Within MACE-MPA-0+D3(BJ) (machine-learned potential), ScInAl<sub>2</sub>O<sub>6</sub> (scandium indium aluminum oxide) in R3 is found to have a B<sub>0</sub> of 177 GPa. YSc<sub>2</sub>GaN<sub>4</sub> (yttrium scandium gallium nitride) in P4/mmm (on the lattice of YSc2InN4) was studied in PBE, where its B<sub>0</sub> equals 132 GPa. Within PBEsol, ZrN in Fm-3m (on the lattice of TiN) is found to have a B<sub>0</sub> of 669 GPa. In the lab, unstrained ZrN (cubic rocksalt, Fm-3m) shows a bulk modulus of 249 GPa. Within PBEsol, YAlN<sub>2</sub> (yttrium aluminum nitride) in P4/mmm is found to have a B<sub>0</sub> of 186 GPa. Within PET-OMat-S (machine-learned potential), Fe2CTe in Pmc21 is found to have a B<sub>0</sub> of 102 GPa. MgZn4S5 in I-4m2 was studied in MACE-MPA-0 (machine-learned potential), where its B<sub>0</sub> equals 68 GPa. GaSb (gallium antimonide) was studied in SevenNet-0 (machine-learned potential), where its B<sub>0</sub> equals 41 GPa. In experiments on it, the bulk modulus is 56.1 GPa (4-coordinated). Within SevenNet-0 (machine-learned potential), TiSiC2 in P63mc is found to have a B<sub>0</sub> of 187 GPa. Within PBE, Rb<sub>2</sub>WCl<sub>6</sub> (rubidium tungsten chloride) in Fm-3m is found to have a B<sub>0</sub> of 10 GPa. alpha-Ti in P63/mmc was studied in MEAM (force field), where its B<sub>0</sub> equals 111 GPa. In the lab, it shows a bulk modulus of 109.4 GPa (isothermal, piston-cylinder compression). LaSi<sub>2</sub>TaO<sub>8</sub> in I-4m2 was studied in MACE-MPA-0 (machine-learned potential), where its B<sub>0</sub> equals 179 GPa. Within PBE+D3(BJ), AlN (aluminum nitride) in F-43m is found to have a B<sub>0</sub> of 196 GPa. In the lab, AlN (P63mc) shows a bulk modulus of 201 GPa (ceramic, hot pressed, 1% porosity). body-centered cubic Rb was studied in BLYP (remark: doubtful: the pseudopotential, basis or grid may have caused an error), where its B<sub>0</sub> equals 6 GPa. Experimentally, Rb (Im-3m) has a bulk modulus of 2.6 GPa (cubic, 298 K). Within SevenNet-0 (machine-learned potential), ordered Cd<sub>0.75</sub>Zn<sub>0.25</sub>S in P-43m is found to have a B<sub>0</sub> of 56 GPa. Within PET-OMAD-S (machine-learned potential), GaP in R-3m is found to have a B<sub>0</sub> of 73 GPa. When GaP (zincblende, F-43m) is measured, the bulk modulus is 88 GPa. intermetallic PdAl<sub>2</sub> in Fm-3m was studied in PET-OMAD-S (machine-learned potential), where its B<sub>0</sub> equals 122 GPa. Within LDA, rhombohedral Sb2Se3 in R-3m is found to have a B<sub>0</sub> of 56 GPa. Experiment gives Sb2Se3 (Pnma) a bulk modulus of 32.7 GPa (powder, pressure-volume equation of state). Within PBE, MgCd<sub>2</sub>STe<sub>2</sub> in Imm2 is found to have a B<sub>0</sub> of 40 GPa. Within PET-MAD-S 1.6 (machine-learned potential), Cd<sub>2</sub>Zn<sub>6</sub>S<sub>7</sub>Se in Cm is found to have a B<sub>0</sub> of 68 GPa. ordered Mg<sub>0.5</sub>Zn<sub>0.5</sub>Se in P3m1 was studied in r2SCAN, where its B<sub>0</sub> equals 56 GPa. ZrGeO4 in P21 was studied in PBE, where its B<sub>0</sub> equals 177 GPa. Measurements on ZrGeO4 (I41/a) find a bulk modulus of 238 GPa. intermetallic TaW<sub>6</sub> in Fmmm was studied in EAM (force field), where its B<sub>0</sub> equals 290 GPa. Ba<sub>2</sub>SrZr<sub>3</sub>O<sub>9</sub> (barium strontium zirconium oxide) in P-3m1 was studied in rigid-ion Morse (force field), where its B<sub>0</sub> equals 181 GPa. Within PET-OMat-S (machine-learned potential), In<sub>3</sub>Ga<sub>2</sub>Al<sub>2</sub>P<sub>7</sub> (indium gallium aluminum phosphide) in R3m is found to have a B<sub>0</sub> of 69 GPa.